Relaxed structures from a DFT study of Se on O's site in YOF (R-3m)

They can include metastable forms and reference structures, such as a clean host or a free molecule. Learned potentials proposed many of the starting structures, and made any amorphous part.

A periodic cell (F22O21SeY22, charge +2), relaxed in r2SCAN with forces of up to 0.26 eV/Å left:
66
Lattice="7.5924 -6.5752 0 -7.5924 -2.1917 6.2998 -1.8981 -7.6711 -6.2998" pbc="T T T"
F 0.233 -8.695 -5.72
Y 3.391 -12.959 -4.602
Y 1.851 -9.733 -4.531
Se -1.867 -7.555 -4.194
O 3.714 -10.909 -4.059
O 0.027 -10.978 -3.988
O 1.905 -7.534 -3.892
O -0.737 -6.798 -2.922
O -0.051 -13.111 -2.267
O -5.663 -9.858 -2.285
O -1.931 -9.869 -2.28
O 1.911 -9.855 -2.269
O 5.654 -9.846 -2.299
O -3.87 -6.555 -2.271
Y -5.722 -7.642 -1.755
Y -0.045 -4.246 -1.77
Y -3.816 -10.997 -1.692
Y 3.792 -10.976 -1.732
Y -0.012 -10.933 -1.702
Y 5.743 -7.646 -1.669
Y 2.038 -7.765 -1.648
Y -2.097 -7.773 -1.451
F 1.483 -5.7 -1.086
F 1.852 -11.992 -0.671
F -1.951 -11.928 -0.678
F -7.519 -8.713 -0.746
F -0.017 -8.559 -0.735
F -1.802 -5.56 -0.698
F -5.584 -12.117 -0.631
F -3.867 -8.827 -0.623
F 3.839 -8.769 -0.632
F -0.015 -2.232 -0.608
F 3.481 -4.52 0.537
F -1.657 -13.977 0.581
F -5.507 -7.535 0.608
F -3.753 -4.408 0.648
F -0.015 -10.857 0.675
F 1.919 -7.635 0.681
F 0.031 -4.486 0.661
F -3.813 -10.886 0.795
F -1.944 -7.715 0.776
F 5.746 -7.632 0.804
Y -7.263 -8.489 1.465
Y -1.909 -12.009 1.724
Y -5.633 -5.373 1.743
Y 0.026 -8.768 1.796
Y 3.828 -8.769 1.767
Y -1.932 -5.538 1.764
Y 1.797 -5.531 1.805
Y -0.02 -2.516 1.76
Y -3.74 -8.768 1.858
O 1.936 -9.811 2.292
O -3.817 -6.567 2.329
O -0.043 -6.608 2.323
O 3.679 -6.58 2.32
O -7.48 -6.476 2.317
O -1.922 -3.384 2.312
O -1.857 -9.842 2.369
O -1.907 -5.512 4.021
O -3.726 -8.76 4.118
O 0.031 -8.764 4.08
O -5.686 -5.409 4.061
Y -0.029 -6.552 4.612
Y -3.811 -6.539 4.556
Y -5.647 -3.259 4.593
F -1.873 -7.596 5.744

A periodic cell (F44O43SeY44, charge +4), relaxed in r2SCAN:
132
Lattice="-1.8981 -1.0959 12.5995 -11.3886 2.1917 -6.2998 3.7962 -10.9587 -6.2998" pbc="T T T"
Se -7.593 -6.946 -9.484
O -6.161 -7.971 -8.895
O -7.591 -4.203 -8.569
Y -3.693 -8.837 -8.037
Y -5.714 -5.293 -7.95
Y -7.587 -9.106 -7.562
F -4.039 -6.702 -7.208
F -1.905 -9.867 -7.01
F -9.507 -3.239 -6.97
F -7.587 -6.702 -6.843
F -0.059 -8.714 -5.668
F -1.982 -5.551 -5.701
F -3.754 -8.743 -5.623
F -9.473 -5.439 -5.626
F -5.676 -5.448 -5.634
F -7.571 -2.186 -5.623
F -7.576 -8.854 -5.426
F -9.868 1.269 -5.359
Y 1.665 -9.808 -4.858
Y -1.942 -9.844 -4.556
Y -3.791 -6.57 -4.571
Y -0.033 -6.539 -4.592
Y -5.657 -9.885 -4.494
Y -7.565 -6.555 -4.522
Y -9.454 -3.329 -4.544
Y -5.674 -3.272 -4.536
Y -7.569 -0.04 -4.539
O 1.943 -7.755 -3.975
O -5.667 -7.666 -4.02
O -1.874 -7.659 -4.004
O -7.553 -4.38 -3.98
O -3.795 -4.387 -4.016
O -9.468 -1.143 -4.013
O -5.705 -1.094 -3.997
O 2.371 -10.171 -2.595
O -5.677 -9.877 -2.291
O -1.901 -9.859 -2.269
O -7.574 -6.576 -2.274
O -3.761 -6.572 -2.319
O 0.043 -6.553 -2.305
O -9.467 -3.307 -2.284
O -5.645 -3.268 -2.251
O -1.907 -3.29 -2.316
O -11.391 -0.004 -2.327
O -7.586 -0.024 -2.285
O -3.809 -0.008 -2.319
Y -5.646 -7.651 -1.784
Y -1.879 -7.655 -1.756
Y -9.479 -7.646 -1.793
Y -0.029 -4.362 -1.773
Y -1.906 -1.115 -1.778
Y 1.925 -7.473 -1.653
Y -7.555 -4.388 -1.712
Y -3.774 -4.392 -1.735
Y -9.445 -1.171 -1.73
Y -5.665 -1.104 -1.712
F 0.264 -8.883 -0.883
F -7.497 -8.818 -0.769
F -3.785 -8.745 -0.683
F -5.677 -5.479 -0.692
F -1.9 -5.482 -0.694
F -9.485 -5.449 -0.668
F -7.588 -2.211 -0.653
F -0.012 -2.237 -0.678
F -9.399 1.132 -0.656
F -3.652 -2.107 -0.576
F -9.483 -7.762 0.448
F -1.793 -7.719 0.61
F -5.642 -7.616 0.641
F -0.032 -10.949 0.677
F -7.57 -4.424 0.742
F -3.824 -4.374 0.693
F -0.005 -4.441 0.686
F -5.671 -1.08 0.699
F -9.508 -1.044 0.66
F -1.566 -0.94 0.939
Y -7.36 -8.713 1.439
Y -3.74 -8.776 1.7
Y 0.03 -8.775 1.72
Y -1.9 -5.535 1.71
Y -5.66 -5.438 1.731
Y -9.487 -5.332 1.688
Y -0.003 -2.445 1.694
Y -11.416 -2.17 1.705
Y -7.584 -2.155 1.741
Y -3.811 -2.209 1.755
O 1.913 -9.856 2.247
O -1.89 -9.855 2.264
O -5.687 -9.831 2.282
O -7.637 -6.661 2.331
O -3.793 -6.598 2.259
O 0.01 -6.585 2.295
O -5.695 -3.266 2.31
O -1.927 -3.347 2.278
O -9.491 -3.221 2.253
O -11.408 -0.017 2.309
O -7.572 0.008 2.307
O -3.796 0.051 2.304
O -3.791 -8.779 3.993
O 0.013 -8.777 3.982
O -5.721 -5.465 3.997
O -1.918 -5.513 3.99
O -11.423 -2.19 3.977
O -3.794 -2.195 4.009
O -7.617 -2.145 4.044
Y -1.897 -9.856 4.495
Y -3.802 -6.595 4.536
Y -11.424 -0.007 4.52
Y 0.002 -6.592 4.551
Y -1.943 -3.371 4.554
Y -5.71 -3.268 4.58
Y -9.515 -3.172 4.587
Y -3.889 -0.055 4.58
Y -7.597 0.028 4.598
F -0.094 -11.002 5.538
F -1.883 -7.664 5.603
F -3.811 -4.402 5.591
F -0.008 -4.398 5.587
F -7.571 -4.346 5.625
F -5.682 -1.086 5.597
F -1.974 -1.067 5.653
F -9.661 -1 5.722
F -1.906 -3.262 6.949
F -0.001 -6.609 7.024
F -5.696 -3.267 6.98
F -7.606 -0.015 6.98
Y -3.827 -4.384 8.003
Y -5.708 -1.103 8.03
Y -1.949 -1.111 8.09
O -1.941 -5.484 8.541
O -3.813 -2.205 8.592
O -1.92 -1.09 10.321

A periodic cell (F22O21SeY22, charge +4), relaxed in r2SCAN with forces of up to 0.30 eV/Å left:
66
Lattice="7.5924 -6.5752 0 -7.5924 -2.1917 6.2998 -1.8981 -7.6711 -6.2998" pbc="T T T"
F -0.116 -8.586 -5.523
Y 3.662 -13.06 -4.855
Y -1.941 -9.889 -4.5
Y 1.848 -9.823 -4.548
O 1.983 -14.123 -4.007
O 3.714 -11.032 -3.972
O -0.043 -10.926 -4.033
O 1.867 -7.535 -3.939
O -2.373 -7.715 -3.537
Se -1.355 -6.159 -3.308
O 0.03 -13.124 -2.332
O -5.642 -9.789 -2.321
O 1.871 -9.76 -2.31
O -1.9 -10.027 -2.199
O 5.717 -9.854 -2.211
O 3.807 -6.589 -2.224
Y -5.683 -7.617 -1.831
Y -3.855 -11.026 -1.671
Y 0.031 -11.008 -1.71
Y 3.731 -10.78 -1.728
Y 1.936 -7.639 -1.653
Y 5.745 -7.638 -1.711
O -0.514 -6.424 -1.748
F -3.651 -6.497 -1.627
Y 0.123 -4.118 -1.64
Y -2.008 -8.111 -1.314
F -7.495 -8.695 -0.94
F 1.912 -11.93 -0.754
F 1.812 -5.439 -0.777
F 3.765 -8.739 -0.657
F -1.898 -12.164 -0.575
F -5.762 -11.952 -0.626
F -3.871 -8.925 -0.551
F 0.015 -8.8 -0.62
F 0.076 -2.118 -0.621
F -5.471 -7.467 0.523
F -1.822 -14.501 0.617
F -3.565 -4.486 0.554
F -0.152 -4.404 0.626
F 3.716 -4.336 0.616
F 1.936 -7.582 0.699
F 5.759 -7.621 0.678
F -3.802 -11.005 0.826
F 0.015 -11.012 0.752
F -1.91 -7.594 0.811
Y -7.135 -8.656 1.185
Y 3.872 -8.712 1.734
Y -5.605 -5.404 1.699
Y 1.86 -5.442 1.719
Y -1.894 -12.02 1.762
Y 0.072 -8.757 1.776
Y -3.727 -8.761 1.862
Y -1.897 -5.462 1.858
O 2.002 -9.819 2.228
O -1.854 -9.868 2.314
O -7.494 -6.66 2.345
O -3.801 -6.568 2.347
O 0.012 -6.55 2.304
O -1.896 -3.273 2.343
O 0.036 -8.762 4.005
O -1.922 -5.477 4.05
O -5.656 -5.372 3.969
Y 0.007 -6.547 4.525
Y -5.642 -3.229 4.504
Y -3.829 -6.549 4.559
F -1.92 -7.632 5.536

A periodic cell (F44O43SeY44, charge +4), relaxed in r2SCAN with forces of up to 0.28 eV/Å left:
132
Lattice="-1.8981 -1.0959 12.5995 -11.3886 2.1917 -6.2998 3.7962 -10.9587 -6.2998" pbc="T T T"
O -8.031 -8.851 -9.864
Se -7.047 -7.292 -9.643
O -7.572 -4.411 -8.526
O -6.207 -7.557 -8.077
Y -3.709 -8.819 -7.996
Y -5.558 -5.25 -7.965
Y -7.71 -9.244 -7.653
F -3.861 -6.601 -7.108
F -1.92 -9.862 -7.008
F -9.526 -3.292 -6.982
F -9.243 -5.602 -5.782
F -0.058 -8.787 -5.676
F -5.865 -5.549 -5.741
F -1.93 -5.523 -5.665
F -3.792 -8.778 -5.65
F -7.592 -2.187 -5.625
F -7.624 -8.691 -5.546
F -9.666 1.232 -5.543
Y 1.738 -9.838 -4.818
Y -3.772 -6.579 -4.607
Y -0.032 -6.564 -4.604
Y -9.447 -3.297 -4.564
Y -1.917 -9.867 -4.544
Y -7.577 -6.561 -4.464
Y -5.7 -3.264 -4.546
Y -7.588 -0.026 -4.541
O -5.658 -7.674 -4.052
O -3.837 -4.405 -4.071
O 1.85 -7.774 -4.001
O -1.9 -7.687 -4.024
O -7.571 -4.374 -3.979
O -9.481 -1.109 -4.005
O -5.714 -1.088 -3.999
O -5.675 -9.884 -2.314
O -1.907 -9.884 -2.287
O -7.561 -6.562 -2.283
O -3.757 -6.552 -2.344
O -0.011 -6.55 -2.325
O -9.459 -3.333 -2.273
O -5.67 -3.265 -2.29
O -1.919 -3.3 -2.324
O -7.592 0.006 -2.283
O -3.803 -0.007 -2.294
O -11.384 -0.203 -2.233
Y -5.6 -7.645 -1.859
Y -9.504 -7.667 -1.79
Y -1.902 -7.664 -1.752
Y -3.795 -4.378 -1.752
Y -0.034 -4.365 -1.757
Y -1.918 -1.136 -1.752
F 2.005 -9.836 -1.66
Y 1.822 -7.536 -1.745
Y -7.546 -4.384 -1.706
Y -9.434 -1.204 -1.708
Y -5.671 -1.104 -1.712
F -7.512 -8.768 -0.952
F -3.761 -8.776 -0.729
F -0.013 -8.726 -0.726
F -1.892 -5.482 -0.692
F -5.67 -5.435 -0.709
F -3.765 -2.182 -0.655
F 0.002 -2.229 -0.679
F -9.491 1.041 -0.671
F -9.472 -5.568 -0.627
F -7.546 -2.211 -0.644
F -5.465 -7.539 0.532
F -9.425 -7.914 0.597
F 0.007 -10.952 0.682
F -1.886 -7.679 0.675
F -7.586 -4.443 0.746
F -3.775 -4.367 0.698
F 0 -4.377 0.708
F -9.488 -1.131 0.693
F -1.833 -1.062 0.696
F -5.622 -1.044 0.725
Y -7.146 -8.702 1.159
Y -3.691 -8.758 1.726
Y 0.024 -8.786 1.706
Y -9.494 -5.461 1.749
Y -1.864 -5.51 1.701
Y -5.601 -5.397 1.72
Y -11.405 -2.228 1.708
Y -0.019 -2.301 1.75
Y -7.59 -2.194 1.751
Y -3.774 -2.174 1.755
Y -9.458 1.06 1.762
O 0.078 -6.614 2.231
O -1.868 -9.868 2.265
O 1.898 -9.865 2.298
O -5.727 -9.786 2.321
O -7.481 -6.674 2.317
O -3.769 -6.581 2.294
O -9.486 -3.34 2.308
O -1.908 -3.312 2.301
O -5.676 -3.242 2.289
O -11.399 -0.003 2.254
O -7.583 -0.011 2.29
O -3.706 0.085 2.394
O -3.785 -8.799 3.991
O 0.005 -8.778 3.982
O -1.863 -5.547 3.972
O -5.633 -5.403 3.994
O -11.398 -2.213 3.978
O -7.618 -2.18 4.032
O -3.8 -2.171 4.021
Y -1.891 -9.867 4.518
Y -3.756 -6.603 4.542
Y -11.415 -0.048 4.493
Y 0.031 -6.617 4.554
Y -1.949 -3.427 4.573
Y -9.51 -3.254 4.582
Y -5.68 -3.229 4.576
Y -7.614 0.005 4.578
Y -3.904 -0.027 4.647
F -0.039 -10.952 5.56
F -1.882 -7.687 5.601
F -0.002 -4.49 5.646
F -3.787 -4.416 5.6
F -7.559 -4.337 5.631
F -5.708 -1.069 5.632
F -2.004 -1.235 5.69
F -9.588 -1.049 5.665
F 0.027 -6.662 7.027
F -5.687 -3.265 6.974
F -1.901 -3.332 6.995
F -7.639 0.024 7.01
Y -3.816 -4.395 8.006
Y -5.711 -1.115 8.045
Y -1.953 -1.128 8.098
O -1.923 -5.499 8.563
O -3.821 -2.207 8.591
O -1.928 -1.121 10.324

A periodic cell (F22O21SeY22, charge +6), relaxed in r2SCAN with forces of up to 0.18 eV/Å left:
66
Lattice="7.5924 -6.5752 0 -7.5924 -2.1917 6.2998 -1.8981 -7.6711 -6.2998" pbc="T T T"
F -0.203 -8.627 -5.474
Y 3.271 -12.875 -5.263
Y 1.803 -9.732 -4.439
O 2.053 -14.126 -3.971
O 3.631 -11.16 -4.038
O -0.061 -10.909 -3.816
O 1.783 -7.587 -3.832
Se -2.71 -7.211 -3.388
O -1.257 -6.411 -3.039
O -2.139 -8.749 -2.94
O 5.675 -9.904 -2.404
O 0.07 -13.185 -2.199
O 2.044 -9.879 -2.213
O -5.607 -9.832 -2.227
O -3.534 -6.769 -1.958
Y -0.03 -4.289 -1.861
Y 5.77 -7.684 -1.795
Y 3.894 -10.928 -1.682
Y -5.695 -7.71 -1.72
Y 0.252 -11.085 -1.594
Y -3.864 -10.978 -1.596
Y 2.162 -7.799 -1.588
F 0.533 -6.369 -1.205
Y -1.504 -7.543 -0.971
F -1.832 -11.741 -0.799
F -0.017 -2.27 -0.776
F 2.075 -12.13 -0.716
F 0.095 -8.917 -0.667
F -7.53 -8.759 -0.73
F -5.735 -12.047 -0.553
F 4.012 -8.747 -0.608
F -3.197 -8.998 -0.531
F -1.809 -5.398 -0.535
F 3.196 -4.639 0.265
F -1.981 -14.343 0.636
F -5.466 -7.81 0.565
F 0.22 -4.456 0.602
F 0.122 -10.984 0.723
F 2.03 -7.58 0.731
F 5.971 -7.444 0.697
F -3.705 -4.305 0.714
F -3.873 -11.026 0.852
F -1.766 -7.645 1.1
Y -7.371 -8.607 1.47
Y 0.048 -2.412 1.469
Y -1.888 -12.07 1.677
Y -5.593 -5.408 1.707
Y -3.739 -8.817 1.808
Y 3.916 -8.745 1.792
Y -1.846 -5.406 1.846
Y 0.131 -8.823 1.874
Y 1.849 -5.505 1.895
O -7.475 -6.573 2.198
O -3.754 -6.554 2.221
O -1.824 -9.92 2.295
O 2.047 -9.833 2.35
O 0.047 -6.559 2.38
O -1.745 -3.238 2.381
O -3.791 -8.755 4.05
O -5.696 -5.505 4.002
O 0.089 -8.792 4.055
O -1.89 -5.399 4.078
Y -3.784 -6.5 4.37
Y 0.032 -6.582 4.567
Y -5.636 -3.304 4.586
F -1.914 -7.636 5.275

A periodic cell (F44O43SeY44, charge +6), relaxed in r2SCAN:
132
Lattice="-1.8981 -1.0959 12.5995 -11.3886 2.1917 -6.2998 3.7962 -10.9587 -6.2998" pbc="T T T"
O -7.046 -7.62 -9.344
O -7.692 -4.396 -8.64
Y -3.615 -8.969 -8.022
Y -5.802 -5.318 -8.048
F -5.214 -7.478 -7.582
Y -7.254 -8.654 -7.287
F -1.892 -9.981 -7.022
F -9.516 -3.304 -7.013
F -7.566 -6.53 -6.856
F -0.337 -8.589 -5.864
F -2.123 -5.642 -5.802
F -3.79 -8.735 -5.688
F -5.538 -5.514 -5.703
F -9.498 -5.462 -5.644
F -7.698 -2.169 -5.571
F -9.857 1.27 -5.455
Y 1.419 -9.605 -5.276
F -7.524 -8.74 -5.23
Y -0.119 -6.54 -4.616
Y -5.681 -3.305 -4.559
Y -2.011 -9.859 -4.548
Y -3.816 -6.573 -4.47
Y -7.572 -6.514 -4.461
Y -9.474 -3.338 -4.546
Y -7.629 -0.049 -4.549
O 1.788 -7.821 -4.085
O -5.655 -7.679 -3.971
O -1.931 -7.687 -3.97
O -7.558 -4.381 -3.998
O -3.801 -4.397 -3.988
O -5.723 -1.128 -4.043
O -9.642 -1.097 -3.885
Se 2.863 -10.598 -3.345
O -3.83 0 -2.374
O -1.967 -9.89 -2.292
O -7.574 -6.574 -2.264
O -3.789 -6.568 -2.256
O -0.007 -6.577 -2.34
O -5.657 -3.31 -2.269
O -1.915 -3.288 -2.336
O -7.537 -0.102 -2.315
O -5.71 -9.894 -2.249
O -9.43 -3.388 -2.237
O 2.052 -10.089 -1.931
Y -9.492 -7.669 -1.839
Y -0.048 -4.41 -1.826
Y -1.921 -1.127 -1.844
Y -5.662 -7.668 -1.744
Y -1.917 -7.667 -1.724
Y 1.826 -7.565 -1.723
Y -7.521 -4.429 -1.679
Y -3.778 -4.387 -1.713
Y -9.283 -1.296 -1.656
Y -5.617 -1.16 -1.745
F -7.568 -8.755 -0.754
F 0.043 -8.799 -0.796
F -0.016 -2.261 -0.771
F -3.801 -8.78 -0.677
F -1.902 -5.473 -0.7
F -9.471 0.904 -0.745
F -9.529 -5.647 -0.62
F -5.671 -5.489 -0.638
F -7.508 -2.229 -0.64
F -3.698 -2.111 -0.618
F 0.105 -11.023 0.565
F 0.005 -4.468 0.608
F -9.616 -8.043 0.658
F -5.656 -7.655 0.659
F -1.88 -7.665 0.654
F -7.616 -4.406 0.712
F -3.788 -4.326 0.718
F -9.473 -1.171 0.698
F -1.673 -0.881 0.66
F -5.658 -1.103 0.774
Y -0.034 -2.449 1.446
Y -7.465 -8.632 1.462
Y -3.825 -8.751 1.676
Y 0.017 -8.745 1.67
Y -9.531 -5.467 1.703
Y -5.68 -5.453 1.743
Y -1.9 -5.506 1.698
Y -11.417 -2.205 1.707
Y -7.608 -2.23 1.782
Y -3.826 -2.192 1.751
Y -9.458 1.028 1.877
O -1.932 -9.861 2.157
O 1.891 -9.846 2.254
O -7.59 -6.583 2.277
O -3.792 -6.574 2.258
O 0.008 -6.558 2.27
O -9.515 -3.326 2.297
O -1.872 -3.265 2.304
O -11.386 -0.045 2.287
O -7.608 -0.033 2.325
O -3.713 0.147 2.268
O -5.844 -9.829 2.362
O -5.683 -3.305 2.355
O -0.362 -1.185 3.402
O -0.032 -8.737 3.919
O -11.448 -2.221 3.945
O -3.868 -8.747 4.002
O -1.891 -5.44 3.981
O -3.814 -2.121 4.035
O -5.729 -5.553 4.086
O -7.651 -2.2 4.056
Y -1.946 -9.821 4.337
Y -0.005 -6.601 4.523
Y -3.728 -6.53 4.501
Y -11.437 -0.029 4.518
Y -9.572 -3.267 4.565
Y -5.754 -3.301 4.598
Y -2.022 -3.311 4.593
Y -7.648 -0.028 4.626
Y -3.987 0.002 4.594
F -0.1 -10.912 5.249
F 0.019 -3.996 5.324
F -1.883 -7.601 5.537
F -7.703 -4.386 5.601
F -3.805 -4.38 5.555
F -5.751 -1.088 5.627
F -1.352 -1.311 5.749
F -9.688 -1.08 5.696
F -0.001 -6.502 6.916
F -5.727 -3.324 6.943
F -1.945 -3.369 6.978
F -7.732 -0.006 7.016
Y -3.857 -4.394 7.998
Y -5.744 -1.133 7.989
Y -1.928 -1.147 8.053
O -1.986 -5.522 8.506
O -3.832 -2.21 8.532
O -1.912 -1.119 10.282

A periodic cell (F22O21SeY22, charge +6), relaxed in r2SCAN with forces of up to 0.20 eV/Å left:
66
Lattice="7.5924 -6.5752 0 -7.5924 -2.1917 6.2998 -1.8981 -7.6711 -6.2998" pbc="T T T"
F -0.033 -8.671 -5.454
Y 3.823 -12.707 -5.158
Y -1.719 -9.98 -4.641
Y 1.928 -9.736 -4.512
O 3.812 -10.964 -3.988
O -2.221 -7.434 -3.975
O 2.476 -14.042 -3.873
O 0.095 -10.945 -3.921
O 1.873 -7.597 -3.868
Se -3.633 -8.12 -3.162
O 5.713 -9.793 -2.292
O -5.565 -9.664 -2.279
O -1.719 -9.602 -2.274
O 0.166 -13.142 -2.236
O 2.014 -9.852 -2.247
O 3.789 -6.468 -2.15
F 0.145 -6.527 -2.091
O -3.634 -6.861 -1.977
Y 0.13 -10.912 -1.651
Y 3.887 -10.91 -1.706
Y 5.777 -7.598 -1.706
Y -0.027 -4.165 -1.721
Y -3.685 -10.894 -1.645
Y 2.125 -7.765 -1.641
Y -5.805 -7.65 -1.334
Y -1.611 -7.717 -1.174
F -1.794 -11.909 -0.715
F 3.902 -8.808 -0.674
F -1.763 -5.468 -0.689
F 2.041 -12.044 -0.636
F -5.626 -11.943 -0.638
F 0.051 -2.14 -0.65
F -7.541 -8.768 -0.538
F 0.274 -8.668 -0.495
F -3.597 -8.804 -0.439
F 3.639 -4.494 0.487
F -1.781 -14.12 0.611
F 5.744 -7.525 0.624
F 0.345 -4.443 0.571
F 2.297 -7.347 0.698
F -3.664 -4.358 0.701
F -3.754 -10.961 0.806
F 0.1 -10.93 0.76
F -5.663 -7.656 0.864
F -1.747 -7.621 0.948
Y -1.822 -11.938 1.746
Y 3.896 -8.861 1.665
Y -7.511 -8.682 1.751
Y -5.628 -5.429 1.793
Y -1.797 -5.413 1.776
Y 0.115 -8.755 1.89
Y -3.742 -8.733 1.876
Y 1.999 -5.42 1.874
O 2.05 -9.815 2.343
O -3.71 -6.498 2.283
O 0.15 -6.501 2.315
O -1.732 -3.208 2.277
O -1.823 -9.791 2.367
O -7.563 -6.596 2.379
O -1.794 -5.334 4.006
O 0.137 -8.716 4.079
O -5.657 -5.462 4.084
Y 0.099 -6.484 4.517
Y -3.689 -6.409 4.461
Y -5.59 -3.233 4.614
F -1.804 -7.524 5.333

A periodic cell (F44O43SeY44, charge +5, atomic moments summing to 0.8 μB), relaxed in r2SCAN:
132
Lattice="-1.8981 -1.0959 12.5995 -11.3886 2.1917 -6.2998 3.7962 -10.9587 -6.2998" pbc="T T T"
O -7.637 -8.384 -10.003
Se -7.447 -6.72 -9.226
O -7.521 -4.503 -8.506
O -6.176 -7.356 -8.157
Y -3.673 -8.835 -7.979
Y -5.416 -5.179 -7.877
Y -7.668 -9.164 -7.762
F -3.815 -6.593 -7.089
F -1.887 -9.855 -6.991
F -9.509 -3.287 -7.024
F -9.193 -5.6 -5.798
F -0.028 -8.745 -5.672
F -5.821 -5.535 -5.701
F -1.919 -5.515 -5.662
F -3.799 -8.771 -5.643
F -7.596 -8.647 -5.637
F -7.581 -2.218 -5.633
F -9.687 1.17 -5.54
Y 1.737 -9.84 -4.862
Y -3.786 -6.587 -4.571
Y -0.057 -6.549 -4.618
Y -9.42 -3.327 -4.565
Y -5.669 -9.876 -4.537
Y -1.921 -9.862 -4.547
Y -5.686 -3.262 -4.523
Y -7.585 -0.025 -4.536
Y -7.561 -6.573 -4.444
O -3.825 -4.409 -4.062
O 1.912 -7.796 -3.959
O -5.667 -7.679 -4.01
O -1.905 -7.684 -4.022
O -7.546 -4.388 -3.962
O -9.461 -1.143 -4.021
O -5.711 -1.098 -3.997
O -11.381 -0.09 -2.36
O -5.701 -9.882 -2.307
O -1.926 -9.876 -2.283
O -7.573 -6.584 -2.257
O -3.781 -6.57 -2.313
O -0.045 -6.536 -2.349
O -9.451 -3.319 -2.297
O -5.65 -3.273 -2.257
O -1.916 -3.295 -2.343
O -7.569 -0.014 -2.268
O -3.798 -0.009 -2.303
F 1.85 -9.942 -1.805
Y -9.494 -7.671 -1.789
Y -5.645 -7.669 -1.774
Y -0.035 -4.349 -1.794
Y -1.902 -1.126 -1.78
Y -1.933 -7.665 -1.741
Y 1.715 -7.509 -1.68
Y -7.543 -4.385 -1.705
Y -3.778 -4.388 -1.749
Y -9.431 -1.188 -1.733
Y -5.655 -1.108 -1.705
F -7.532 -8.79 -0.773
F -3.806 -8.778 -0.695
F -0.01 -8.697 -0.71
F -9.471 -5.49 -0.671
F -5.666 -5.486 -0.684
F -1.883 -5.48 -0.703
F -0.012 -2.243 -0.711
F -9.487 1.121 -0.745
F -7.567 -2.224 -0.649
F -3.704 -2.149 -0.626
F -9.466 -7.738 0.593
F -5.662 -7.658 0.638
F 0.011 -10.959 0.65
F -1.907 -7.693 0.672
F -7.57 -4.448 0.738
F -3.779 -4.377 0.674
F 0.028 -4.42 0.672
F -9.486 -1.091 0.664
F -5.644 -1.055 0.712
F -1.709 -1.029 0.787
Y -7.431 -8.747 1.41
Y -9.48 -5.394 1.646
Y -3.77 -8.77 1.716
Y 0.001 -8.807 1.713
Y -1.863 -5.54 1.679
Y -5.586 -5.412 1.692
Y 0.01 -2.398 1.661
Y -11.407 -2.188 1.694
Y -7.579 -2.172 1.738
Y -3.769 -2.185 1.735
O 0.089 -6.631 2.214
O -11.394 0.02 2.242
O -1.894 -9.873 2.253
O 1.905 -9.864 2.282
O -3.776 -6.594 2.263
O -9.486 -3.332 2.303
O -1.902 -3.337 2.267
O -5.67 -3.242 2.275
O -7.59 0.002 2.293
O -5.828 -9.8 2.381
O -7.502 -6.659 2.362
O -3.713 0.073 2.354
O -1.846 -5.539 3.95
O -3.783 -8.798 3.979
O 0.008 -8.783 3.983
O -5.564 -5.374 3.972
O -11.386 -2.197 3.962
O -7.619 -2.178 4.014
O -3.784 -2.167 4.009
Y -1.89 -9.866 4.5
Y -3.714 -6.6 4.529
Y 0.042 -6.61 4.523
Y -1.926 -3.403 4.547
Y -11.404 -0.023 4.505
Y -9.504 -3.231 4.58
Y -5.661 -3.202 4.559
Y -7.635 0.009 4.579
Y -3.943 -0.046 4.633
F -0.034 -10.976 5.546
F -1.878 -7.675 5.586
F -3.755 -4.406 5.583
F 0.014 -4.426 5.592
F -7.534 -4.29 5.642
F -5.744 -1.073 5.631
F -1.917 -1.23 5.651
F -9.584 -1.079 5.663
F 0.017 -6.649 7.01
F -5.664 -3.27 6.972
F -1.889 -3.324 6.977
F -7.68 0.02 7.031
Y -3.813 -4.388 7.988
Y -5.713 -1.117 8.044
Y -1.933 -1.115 8.066
O -1.909 -5.489 8.544
O -3.802 -2.192 8.58
O -1.903 -1.107 10.313

A periodic cell (F22O21SeY22, charge +2), relaxed in r2SCAN with forces of up to 0.30 eV/Å left:
66
Lattice="7.5924 -6.5752 0 -7.5924 -2.1917 6.2998 -1.8981 -7.6711 -6.2998" pbc="T T T"
F -0.272 -8.564 -5.404
Y 3.565 -13.015 -4.78
Y -1.893 -10.011 -4.589
Y 1.886 -9.82 -4.561
O 3.744 -10.914 -4.06
O 0.014 -10.964 -4.018
Se -1.765 -6.38 -3.045
O -3.835 -6.632 -2.5
O 0.173 -6.498 -2.544
O 0 -13.146 -2.333
O -5.664 -9.835 -2.337
O -1.913 -9.834 -2.325
O 1.944 -9.829 -2.27
O 5.705 -9.848 -2.268
Y -5.712 -7.656 -1.858
Y 3.842 -10.965 -1.76
Y 0.02 -4.325 -1.792
Y -3.84 -10.987 -1.725
Y 0.052 -10.988 -1.749
Y 1.947 -7.68 -1.736
Y 5.735 -7.673 -1.734
Y -1.994 -8.023 -1.184
F 1.951 -12.062 -0.786
F -7.499 -8.75 -0.773
F -1.855 -12.017 -0.722
F 0.014 -8.716 -0.666
F 1.841 -5.495 -0.726
F 0.019 -2.192 -0.677
F -5.805 -11.909 -0.608
F -3.904 -8.82 -0.6
F 3.917 -8.681 -0.628
F -1.966 -5.644 -0.465
F -1.894 -14.291 0.541
F 0.055 -10.887 0.629
F -5.583 -7.573 0.594
F -3.82 -4.327 0.648
F 3.713 -4.303 0.595
F -3.729 -10.966 0.664
F 1.875 -7.698 0.653
F -0.014 -4.371 0.654
F -1.604 -0.913 0.913
F -1.887 -7.755 0.963
Y -7.302 -8.607 1.476
Y -1.883 -12.075 1.708
Y 3.811 -8.76 1.716
Y 1.832 -5.492 1.682
Y -5.65 -5.404 1.685
Y -3.757 -8.808 1.827
Y 0.058 -8.783 1.809
Y -1.933 -5.472 1.787
O -5.636 -9.856 2.219
O -7.517 -6.481 2.186
O 3.733 -6.547 2.163
O -1.852 -9.918 2.335
O 1.94 -9.828 2.322
O -3.819 -6.571 2.297
O -0.018 -6.553 2.29
O -1.898 -3.307 2.287
O -3.795 -8.777 4.02
O 0.02 -8.739 4.037
O -5.703 -5.438 3.991
O -1.955 -5.465 4.075
Y -3.856 -6.57 4.528
Y -0.012 -6.537 4.542
Y -5.687 -3.259 4.551
F -1.974 -7.686 5.556
